According to GGA-PBEsol, IrCuAl2 (P63mc) has a lattice constant a of 4.151 Å, a lattice constant c of 7.738 Å, a density of 8.907 g/cm³, a mean distance to the nearest neighbour of 2.495 Å and a shortest distance between two atoms of 2.433 Å.

At the PBE+rVV10L level, the LiBaBi(11-20) surface (P-6m2) (9.7 Å film) (remark: doubtful: it includes the strain energy of another functional's geometry) shows a surface energy of 0.69 J/m2.

At the SevenNet-0 (machine-learned potential) level, Mg2Ag (I4/mmm) shows a formation energy of -0.16 eV/atom.

According to MACE-MPA-0+D3(BJ) (machine-learned potential), Sn<sub>2</sub>SiGeO<sub>8</sub> (P1) has a volume of 14.9 Å³/atom.

According to GGA-PBE, a neutral Ru antisite on the Rh site (Ru<sub>Rh</sub>) in Ru<sub>3</sub>Rh (P-6m2) (36-atom cell) has a density of states within about 0.4 eV of the Fermi level of 0.920 states/eV per atom.

At the HSE06@PBE level, the Mg<sub>2</sub>Cd<sub>2</sub>Se<sub>3</sub>Te(11-20) surface (P3m1) (11.0 Å film) shows an electron affinity of 3.86 eV.

According to GGA-PBE, a neutral C vacancy defect (Vac<sub>C</sub>) in Nb<sub>2</sub>AlC MAX phase (P6<sub>3</sub>/mmc) (32-atom cell) has a density of states within about 0.4 eV of the Fermi level of 0.439 states/eV per atom.

At the GGA-PBEsol level, a Sn dopant on a Ga site (Sn<sub>Ga</sub>) in Ga<sub>2</sub>S<sub>2</sub>Te (I4<sub>1</sub>md) (1 in 12) shows a net spin moment of the cell of 1 μB and a largest spin moment on one atom of 0.179 μB.

According to HSE06@PBE, MoSTe (Cm) has a calculated band gap of 1.09 eV.

According to GGA-PBE, alpha-terbium (remark: not the ground state) has a volume of 32.5 Å³/atom. Experimentally, Tb (P63/mmc) has a volume of 31.97 Å³/atom (diffraction).

According to LDA, In<sub>4</sub>PAs<sub>2</sub>Sb (Cmmm) has a density of states within about 0.4 eV of the Fermi level of 0.507 states/eV per atom.

According to GGA-PBEsol, the (111) surface of C (Fd-3m) (18.5 Å film, hydrogen-capped) has a calculated band gap of 2.66 eV. In experiments on bulk C (diamond, Fd-3m), the band gap is 5.33 eV (298 K).

At the GGA-PBEsol level, the (001) surface of stishovite (silica) (5.4 Å film) shows a mean distance to the nearest neighbour of 1.683 Å, a distance between the film's outermost nuclei of 6.074 Å and a shortest distance between two atoms of 1.683 Å.

At the GGA-PBE level, a neutral Ag antisite on the La site (Ag<sub>La</sub>) in LaAgO<sub>2</sub> (R-3m) (28-atom cell) shows a mean outward shift of the defect site's first shell of neighbours of -0.026 Å and a largest shift of a host atom of 0.572 Å.

According to PBE+D3, the In<sub>2</sub>Ga<sub>2</sub>P<sub>3</sub>As(11-20) surface (R3m) (6.1 Å film) has a calculated smallest direct gap of 0.713 eV.

According to PBE+D3, Zn substituting for Al (site 1 of 2) in Al4C3 (C2/m) (under +1.2% of biaxial strain in the (11-20) plane, 1 in 16) (remark: doubtful: it includes the strain energy of another functional's geometry) has a substitution energy of 2.53 eV.

According to PBE+D3(BJ), a Sb dopant on a S site (Sb<sub>S</sub>) (site 2 of 2) in Hf<sub>3</sub>S<sub>2</sub>Se<sub>3</sub>Te (P3m1) (1 in 8) has a lattice constant a of 3.694 Å, a lattice constant c of 18.31 Å, a mean distance from the doped site to its 3 nearest neighbours of 2.881 Å and a change in volume per atom of 0.473 %.

According to WC, a (10-10) film of Ti (titanium) (about 13 Å thick, with Al for the outermost Ti) has a density of states within about 0.2 eV of the Fermi level of 0.974 states/eV per atom.

According to PET-OMat-S (machine-learned potential), a Sb dopant on a Si site (Sb<sub>Si</sub>) in sinoite (disilicon dinitride oxide) (1 in 12) has a substitution energy of 6.03 eV.

According to GGA-PBEsol, the RuFe<sub>2</sub>Ni(110) surface (P4/mmm) (4.2 Å film) has a mean distance to the nearest neighbour of 2.432 Å, a distance between the film's outermost nuclei of 2.457 Å and a shortest distance between two atoms of 2.421 Å.

According to GGA-PBE, Hf substituting for Ti (site 1 of 2) in Ti2TaMoSe8 (Pmm2) (1 in 4) has a density of states within about 0.4 eV of the Fermi level of 0.459 states/eV per atom.

At the GGA-PBE level, a neutral In interstitial in delafossite CuInO2 (R-3m) (28-atom cell, from the pure elements) (remark: doubtful: it includes the strain energy of another functional's geometry) shows a formation energy of 2.66 eV.

At the GGA-PBE level, PtSn4-type IrSn<sub>4</sub> shows a lattice constant a of 6.424 Å, a lattice constant b of 11.69 Å, a lattice constant c of 6.370 Å, a density of 9.262 g/cm³, a mean distance to the nearest neighbour of 2.785 Å and a shortest distance between two atoms of 2.785 Å.

At the GGA-PBEsol level, InAl<sub>3</sub>N<sub>3</sub>As (P3m1) (under +3% of biaxial strain in the (0001) plane (on the ordered crystal's own axes)) shows a density of states within about 0.4 eV of the Fermi level of 0.096 states/eV per atom.

According to HSE06@PBE, a neutral S vacancy defect (Vac<sub>S</sub>) (site 4 of 4) in ordered ZnS<sub>0.8</sub>Se<sub>0.2</sub> (Cm) (30-atom cell) has a calculated widest gap near the Fermi level of 2.415 eV and a calculated gap between filled and empty levels of 2.415 eV.

According to GGA-PBEsol, ordered In<sub>0.5</sub>Ga<sub>0.5</sub>Sb (P3m1) has a formation energy of -0.07 eV/atom.

According to GGA-PBEsol, the (001) surface of ThGe2 (Cmcm) (7.9 Å film) has a surface energy of 1.11 J/m2.

According to MACE-MPA-0 (machine-learned potential), a neutral O vacancy defect (Vac<sub>O</sub>) (site 2 of 2) in ScSi<sub>2</sub>TaO<sub>8</sub> (I-4m2) (36-atom cell, from the pure elements) has a formation energy of 5.15 eV.

At the MACE-MPA-0+D3(BJ) (machine-learned potential) level, Sr<sub>4</sub>MgZnB<sub>4</sub>O<sub>12</sub> (C2/m) shows a shear modulus (Hill average) of 51.97 GPa, a Young's modulus (Hill average) of 134.3 GPa, a highest zone-centre vibration of the computed cell of 1301 cm⁻¹, an energy of mixing from Sr2MgB2O6 and Sr2ZnB2O6 in the C2/m structure of 1.139 meV/atom, a Poisson's ratio (Hill average) of 0.293 and a longitudinal speed of sound in a polycrystal of 6.342 km/s.

According to GGA-PBEsol, a neutral O vacancy defect (Vac<sub>O</sub>) (next to 2 Al, 1 In and 1 Mg) in MgInAlO<sub>4</sub> (Imma) (28-atom cell) has a mean outward shift of the defect site's first shell of neighbours of -0.009 Å and a largest shift of a host atom of 0.710 Å.

According to PET-OMat-S (machine-learned potential), the Rh<sub>2</sub>CdSn(110) surface (Fm-3m) (9.0 Å film) has a surface energy of 0.93 J/m2.

At the rev-vdW-DF2 level, NiPO3 (#12) (remark: not the ground state; doubtful) shows a mean electron effective mass of 2.66 m_e.